Formula & Space group & Theory & Remark & Result & experimental value \\
\hline
rock-salt RbF & Fm-3m & LDA & of the electrons alone, at long wavelengths & refr. index 1.49; optical birefringence 0.000 & refractive index = 1.398 (NaCl type, at 589 nm, 291 K) \\
CdI2-type CoBr$_{2}$ & - & r2SCAN0 & - & stiffness matrix element C33 10.9 GPa; stiffness matrix element C44 3.0 GPa; stiffness matrix element C66 23.3 GPa & - \\
TiMn$_{2}$ & P6$_{3}$/mmc & HSEsol & - & cell volume per atom 15.9 Å3/atom & volume = 13.38 Å³/atom (diffraction) \\
TlAgTe$_{2}$ & I-4m2 & revPBE+D3 & - & length of lattice vector a 3.340 Å; lattice constant c 19.674 Å & a = 3.92, c = 15.22 Å (298 K) \\
alpha-MoO$_{3}$ & Pnma & r2SCAN+D4 & the highest polar mode's & frequency of the q = 0 transverse optical mode 1054 cm-1 & - \\
orthorhombic Cd$_{2}$SnO$_{4}$ & - & r2SCANh & - & calculated E$_{g}$ 1.97 eV & - \\
LiN$_{3}$ & C2/m & optB86b-vdW & - & stiffness matrix element C33 147 GPa; stiffness matrix element C44 2.0 GPa; stiffness matrix element C66 22.3 GPa & - \\
Na$_{2}$Ti$_{2}$Sb$_{2}$O & I4/mmm & MS2 & - & length of lattice vector a 4.142 Å; lattice constant c 16.569 Å & a = 4.153, c = 16.56 Å (diffraction) \\